We ran HSE06 on Co$_2$Fe$_4$SiSn [No. 115] and found that its calculated band gap is 0.00 eV.
We ran HSE06 on IrMgNi$_2$O$_6$ [No. 146] (remark: doubtful) and found that its calculated widest gap near the Fermi level is 0.552 eV, its calculated gap between filled and empty levels is 0.552 eV and its largest spin moment on one atom is 1.585 μB.
We ran PBEsol on a sodium atom occupying a magnesium lattice site in pyrite-type MgO$_2$ (1 out of 16) and found that its net spin moment of the cell is 1 μB and its largest spin moment on one atom is 0.053 μB.
When Te substituting for Ta in MgTa2O6 [P42/mnm] (1 in 8) is calculated with HSE06 (remark: doubtful: the run may have ended in a false, metastable or unconverged electronic or spin state), the calculated widest gap near the Fermi level is 2.265 eV, the calculated gap between filled and empty levels is 0.000 eV, the net spin moment of the cell is 0.000 μB and the largest spin moment on one atom is 0.000 μB. Experimentally, MgTa2O6 (P42/mnm) has an optical gap of 4.28 eV (at an unstated temperature, from the absorption edge in transmission, on a single crystal).
When Au$_4$Cu$_2$Ni [No. 139] is calculated with HSE06, the formation energy is 0.05 eV per atom.
We ran HSE06 on the neutral antimony vacancy (site 3 of 4) in Al$_7$As$_3$Sb$_4$ [No. 160] (42-atom supercell, referenced to the pure elements) (remark: doubtful: it includes the strain energy of another functional's geometry) and found that its formation energy is 3.66 eV.
We ran PBEsol on a carbon atom occupying an oxygen lattice site in OTi$_6$ [No. 12] (1 out of 4) and found that its density of states within about 0.4 eV of the Fermi level is 0.925 states/eV per atom.
When the (010) surface of Ba2SnGe [Amm2] (5.2 Å film) is calculated with r2SCAN+rVV10, the density of states within about 0.2 eV of the Fermi level is 0.355 states/eV per atom.
When P substituting for O in PuO2 [Fm-3m] (6.25% P) is calculated with PBEsol, the lattice constant a is 5.382 Å, the mean distance from the doped site to its 4 nearest neighbours is 2.444 Å and the change in volume per atom is 3.831 %.
We ran r²SCAN on GeHf$_4$Sn [No. 124] and found that its formation energy is -0.52 eV per atom.
We ran PET-MAD-S 1.6 (machine-learned potential) on an iodine atom occupying a chlorine lattice site (site 5 of 6) in BrCl$_3$Fr [No. 1] (1 out of 18) and found that its substitution energy is 0.56 eV.
We ran SevenNet-0 (machine-learned potential) on the (010) facet of O$_4$TiZr [No. 13] (d$_{slab}$ = 5.1 Å) and found that its surface energy is 0.42 J/m².
We ran r2SCAN+SOC on a gold atom occupying a silver lattice site (site 2 of 5) in AgCu [No. 99] (1 out of 20) and found that its density of states within about 0.4 eV of the Fermi level is 0.273 states/eV per atom.
When the neutral sulfur vacancy (next to 1 Fe and 3 Ni) in CoFeNi$_4$S$_8$ [No. 119] (28-atom supercell, referenced to the pure elements) is calculated with MS-B86bl (remark: doubtful: it includes the strain energy of another functional's geometry), the formation energy is 1.06 eV.
When the (11-20) facet of As$_2$Cu$_2$U [No. 164] (d$_{slab}$ = 6.0 Å) is calculated with rVV10 (remark: doubtful: it includes the strain energy of another functional's geometry), the surface energy is 1.19 J/m².
We ran LDA on TaMoS4 [R3m] and found that its density of states within about 0.4 eV of the Fermi level is 0.348 states/eV per atom.
When the (11-20) facet of Al$_3$Co$_4$Ni [No. 160] (d$_{slab}$ = 6.5 Å) is calculated with r²SCAN (remark: doubtful), the surface energy is 1.71 J/m².
When a rubidium atom occupying a barium lattice site (12-fold site) in AuBa$_2$Ca [No. 160] (with 7.14% rubidium) is calculated with HSE06, the density of states within about 0.4 eV of the Fermi level is 0.926 states/eV per atom.
We ran HSE06 on the (0001) surface of Fr3As [P63/mmc] (5.7 Å film) and found that its calculated band gap is 0.17 eV.
When the neutral barium vacancy in Ba$_2$Bi$_2$O$_2$Te$_3$ [No. 12] (27-atom supercell, referenced to the pure elements) is calculated with r2SCAN+SOC (remark: doubtful: it includes the strain energy of another functional's geometry), the formation energy is 6.90 eV.
When AlCaFGeO$_4$ [No. 15] is calculated with PBE0, the bulk modulus is 122 GPa.
When the (11-20) facet of AsBi$_2$S [No. 166] (d$_{slab}$ = 4.0 Å) is calculated with r2SCAN+SOC, the density of states within about 0.2 eV of the Fermi level is 0.452 states/eV per atom.
When the neutral tellurium vacancy (next to 3 Cd and 3 Sn) in Cd$_4$S$_3$SnTe$_2$ [No. 8] (30-atom supercell, referenced to the pure elements) is calculated with r2SCAN+SOC (remark: doubtful: it includes the strain energy of another functional's geometry), the formation energy is 1.45 eV.
We ran PBEsol on the (010) facet of N$_4$RuTiZr$_2$ [No. 11] (d$_{slab}$ = 8.0 Å) and found that its density of states within about 0.2 eV of the Fermi level is 0.361 states/eV per atom.